First-principles data

With PBE, we obtain for Mg4Cd2SSe2Te3 [Cm] a formation energy of -0.87 eV per atom.

With PBE, we obtain for alpha-Ga2O3 [R-3c] a formation energy of -1.81 eV per atom. As measured, Ga2O3 (β, monoclinic, C2/m) has a formation enthalpy of -1089.1 kJ/mol.

Calculations on AgBiAsI [P3m1, trigonal] with WC (remark: doubtful: it includes the strain energy of another functional's geometry) yield a formation energy of -0.16 eV per atom.

Calculations on a sheet of MoReS4 [Pmmn, orthorhombic] (1-layer-thick film) with PBE+D3(BJ) yield a formation energy of -0.60 eV per atom.

With MS2, we obtain for Co3Ag3Cu3InPd2 [P3m1] (remark: doubtful: it includes the strain energy of another functional's geometry) a formation energy of 0.15 eV per atom.

Calculations on Cd2ZnTe3 [C2, monoclinic] with WC (remark: doubtful: it includes the strain energy of another functional's geometry) yield a formation energy of -0.38 eV per atom.

With r2SCAN, we obtain for K3NaTeSO8 [P3m1, trigonal] (remark: doubtful: it includes the strain energy of another functional's geometry) a formation energy of -1.80 eV per atom.

With MACE-MPA-0+D3(BJ) (machine-learned potential), we obtain for monoclinic ZrO2 [P21/c] a formation energy of -3.59 eV per atom. In experiments on it, the formation enthalpy is -258.5 kcal/mol (monoclinic, 298 K).

Calculations on Sc2InAlN4 [R-3m, rhombohedral] with PBEsol yield a formation energy of -1.23 eV per atom.

Calculations on MnCdV2O7 [C2, monoclinic] with r2SCAN+rVV10 yield a formation energy of -2.32 eV per atom.

Calculations on CdSn5O6 [Pm, monoclinic] with LDA (remark: doubtful: it includes the strain energy of another functional's geometry) yield a formation energy of -1.28 eV per atom.

With revPBE, we obtain for Ta2NbC3 [P-3m1, trigonal] (remark: doubtful: it includes the strain energy of another functional's geometry) a formation energy of -0.66 eV per atom.

With revPBE, we obtain for K5AuAs2 [P63/mmc] a formation energy of -0.44 eV per atom.

Calculations on Sn4As3 [R-3m, rhombohedral] with PBE+D3(BJ) (remark: doubtful: it includes the strain energy of another functional's geometry) yield a formation energy of -0.13 eV per atom.

Calculations on La2Pt3AuSn3Si [P1] with PBEsol yield a formation energy of -0.81 eV per atom.

Calculations on TaS4 [P4/mcc] with SevenNet-l3i5 (machine-learned potential) yield a formation energy of -0.51 eV per atom.

Calculations on tetrasodium orthosilicate (Na4SiO4) [P-1, triclinic] with SevenNet-0 (machine-learned potential) yield a formation energy of -2.11 eV per atom. When it is measured, the formation enthalpy is -2100 kJ/mol (298 K, Kubaschewski's thermochemical tables).

With SCAN, we obtain for NbWTe4 [P-6m2, hexagonal] (remark: doubtful: it includes the strain energy of another functional's geometry) a formation energy of -0.23 eV per atom.

With rev-vdW-DF2, we obtain for a sheet of 2H-molybdenum(IV) telluride [P6_3/mmc, hexagonal] (1-layer-thick film) a formation energy of -0.17 eV per atom.

Calculations on K3NaTe2 [P-4m2, tetragonal] with PBE yield a formation energy of -0.98 eV per atom.

With rev-vdW-DF2, we obtain for Zn6MoWN8 [Pm, monoclinic] a formation energy of -0.39 eV per atom.

Calculations on In2AlP2As [Imm2] with PET-OMat-S+D3(BJ) (machine-learned potential) yield a formation energy of -0.29 eV per atom.

Calculations on a sheet of ZrTi2SnS8 [P2] (1 layer) with PET-OMat-S (machine-learned potential) (remark: doubtful: it includes the strain energy of another functional's geometry) yield a formation energy of -1.08 eV per atom.

Calculations on MgZn3F8 [Immm, orthorhombic] with PET-MAD-S 1.6+D3(BJ) (machine-learned potential) yield a formation energy of -2.93 eV per atom.